{"compound": "α-aluminum arsenate", "system": "-0.8% [0001] uniaxial strain", "method": "HSE06@PBE", "theoretical smallest direct gap [eV]": 5.749}
{"compound": "MgCd₂ZnS₄", "space_group": "P3m1, trigonal", "system": "+1.6% [112̄0] uniaxial strain", "method": "DFT-LDA", "theoretical smallest direct gap [eV]": 1.143}
{"compound": "In₃ScN₄", "space_group": "P3m1, trigonal", "method": "GW (G0W0 from PBE)", "theoretical smallest direct gap [eV]": 1.001}
{"compound": "tetragonal strontium hafnate", "space_group": "I4/mcm, tetragonal", "system": "biaxial ε∥ = +3%, (001) plane", "method": "DFT (PBE)", "theoretical smallest direct gap [eV]": 3.968, "experiment": "SrHfO3 (Pnma): band gap = 6.1 eV (film, spectroscopic ellipsometry)"}